Calculated properties

| Compound | Space group | Case | Functional | Mean atomic volume [Å^3/atom] | experimental value |
|---|---|---|---|---|---|
| Ba3In4O9 | R32 | - | r²SCAN | 15.4 | - |
| orthorhombic xenon(II) bromide | Pmma, orthorhombic | no spin | r2SCAN+rVV10 | 39.8 | - |
| monoclinic tungsten(IV) oxide | - | - | r²SCAN | 11.1 | volume = 11.09 Å³/atom (diffraction) |
| tetragonal Ga₄Ge₃ | I4/mmm, tetragonal | - | r²SCAN | 20.2 | - |
| orthorhombic CuTi₂SbO₆ | Amm2, orthorhombic | - | r2SCAN+rVV10 | 11.5 | - |
| trigonal MgPtP₂ | P3̄m1, trigonal | - | r2SCAN+rVV10 | 17.0 | - |
| orthorhombic Ag₅Au₃Si₂ | Imma, orthorhombic | - | r²SCAN | 18.0 | - |
| hexagonal Mg₃Ta₂N₄ | P6₃/mmc, hexagonal | - | r²SCAN | 11.6 | - |
| ZnNi2GeO5 | P21/m | - | r2SCAN+U | 10.0 | - |
| monoclinic Sm₄EuNi₃C | C2/m, monoclinic | - | r²SCAN | 22.7 | - |
| monoclinic Ag₂ZnSnS₃ | Pm, monoclinic | - | r2SCAN+rVV10 | 20.4 | - |
| rhombohedral Tl₆Se₂S | R3̄, rhombohedral | - | HSE06+D3 | 29.9 | - |
| triclinic Sc₂SnO₅ | P1̄, triclinic | no spin | r²SCAN | 11.7 | - |
| tetragonal TiTeF₈ | I4̄, tetragonal | - | r2SCAN+rVV10 | 16.2 | - |
| CoWO3(BO3) | P1 | - | r2SCAN+U | 10.1 | - |
| L21 Ru₂FeSi | - | - | r²SCAN | 12.7 | - |